| Compound | Symmetry | System | Method | Remark | Result | measured |
|---|---|---|---|---|---|---|
| Mg₄Ga₂N | No. 141 | neutral missing Mg atom (9-fold site), 28 atoms per supercell | r2SCAN | - | density of states within about 0.4 eV of the Fermi level 0.241 states/eV per atom | - |
| RaB₂PbO₆ | No. 148 | - | HSE06 | - | calculated widest gap near the Fermi level 3.444 eV; calculated gap between filled and empty levels 3.444 eV | - |
| Zr₃CuAl₃Ge₂ | No. 189 | neutral missing Al atom, 27 atoms per supercell | PBEsol | - | density of states within about 0.4 eV of the Fermi level 0.530 states/eV per atom | - |
| monoclinic digallium trisulfide | No. 9 | - | LDA | - | volume 20 Å³/atom | volume = 21.34 Å³/atom (294 K, diffraction) |
| SrNi₄Sn₂ (101) | No. 140 | slab thickness = 10.9 Å | r2SCAN | - | density of states within about 0.2 eV of the Fermi level 0.719 states/eV per atom | - |
| Sr3PtGa3Ge2 | P31m | - | r2SCAN | - | lattice constant a 7.250 Å; lattice constant c 4.510 Å | - |
| PdCo₃SiGe₃ (010) | No. 8 | slab thickness = 5.4 Å | HSE06 | - | density of states within about 0.2 eV of the Fermi level 0.251 states/eV per atom | - |
| BaVNiP₂ (100) | No. 119 | slab thickness = 3.9 Å | HSE06 | - | ionization energy 4.3 eV | - |
| Ba₂BiNbO₆ | No. 146 | neutral missing O atom (3-fold site), 30 atoms per supercell | HSE06 | - | calculated widest gap near the Fermi level 2.476 eV; calculated gap between filled and empty levels 2.476 eV | Ba2BiNbO6 (double perovskite, R-3): band gap = 2.8 eV (film, 300 K, UV-vis-NIR absorption) |
| Ba2SrRuO6 | R-3 | Cl substituting for O, 1 in 24 | r2SCAN+rVV10 | not the ground state | density of states within about 0.4 eV of the Fermi level 0.306 states/eV per atom; spin polarisation near the Fermi level 98.43 %; net spin moment of the cell 9 μB; largest spin moment on one atom 1.493 μB | - |
| Nb4GaC2P | P-6m2 | (11-20) surface, 6.4 Å film | HSE06 | - | calculated band gap 0.0 eV | - |
| cerium gallate (CeGaO₃) | No. 167 | - | PBEsol | - | energy of formation -2.6 eV/atom | - |
| LaAg₂Sn | No. 194 | Pb-on-Sn substitution, substituted fraction x = 1/8 | r2SCAN | - | substitution energy 0.3 eV | - |
| PtAu₃ | No. 25 | - | PBEsol | - | density of states within about 0.4 eV of the Fermi level 0.452 states/eV per atom | - |
| Cd₃SeTe₂ | No. 115 | S-on-Te substitution (site 2 of 3), substituted fraction x = 1/8 | r2SCAN | - | calculated widest gap near the Fermi level 0.981 eV; calculated gap between filled and empty levels 0.981 eV | - |
| GaAlN₂ (100) | No. 29 | slab thickness = 10.9 Å | PBEsol | - | ionization energy 5.7 eV | - |